Simulation summary

Measurements on Sr3SiO (Pnma) find a band gap of 0.84 eV (powder, diffuse reflectance). According to PBEsol0, cubic inverse perovskite Sr₃SiO (remark: doubtful: the k-mesh, or the interpolation on it, may be too coarse) has a calculated band gap of 0.81 eV. According to DFT (PBEsol), AlGaSnBi2 (space group P4/nmm) (1 + 1 superlattice) has a calculated band gap of 0.00 eV. At the QSGW level, La4Se3S3 (space group Pm) (1 + 1 superlattice) shows a calculated band gap of 1.97 eV. At the DFT (PBEsol) level, orthorhombic LuScMn₂Ru₂Si₂Ge₂ (space group C222, orthorhombic) ((1+1) SL) shows a calculated band gap of 0.00 eV. According to mTASK, orthorhombic InBAl₄P₂Sb₄ (space group Pmm2, orthorhombic) ((1+1) SL) has a calculated band gap of 0.26 eV. At the r2SCAN+SOC level, cubic Sc₂RuLi (space group Fm3̄m, cubic) shows a calculated band gap of 0.00 eV. According to GW (G₀W₀@r2SCAN), monoclinic Ag₄SiGeS₂Te₄ (space group Cm, monoclinic) ((2+2) SL) has a calculated band gap of 0.90 eV. According to v2-sregTM, tetragonal BaPdAgBi₂ (space group P4/nmm, tetragonal) has a calculated band gap of 0.00 eV. At the RS-DDH level, monoclinic Ba₂ZnHgO₄ (space group P2₁/m, monoclinic) ((2+2) SL) shows a calculated band gap of 4.82 eV. At the hybrid DFT (HSE06) level, tetragonal CaLaSe₂ (space group P4/mmm, tetragonal) shows a calculated band gap of 0.00 eV. According to DFT (r2SCAN), tetragonal La₂AgAuIn₆ (space group P4mm, tetragonal) ((1+1) SL) has a calculated band gap of 0.00 eV. According to DFT-LDA, rhombohedral Ta₃W₃Au₂ (space group R32, rhombohedral) ((1+1) SL) has a calculated band gap of 0.00 eV. According to hybrid DFT (HSE06), hexagonal MoAl₅ (space group P6₃22, hexagonal) has a calculated band gap of 0.00 eV. According to MS-B86bl, monoclinic MgHfZr (space group P2₁/m, monoclinic) ((2+2) SL) has a calculated band gap of 0.00 eV. At the hybrid DFT (HSE06) level, Pd3AuIn (space group C2/c) shows a calculated band gap of 0.00 eV. According to hybrid DFT (HSE06), Ca2Pd4SnGeSi2 (space group P4mm) (1 + 1 superlattice) has a calculated band gap of 0.00 eV.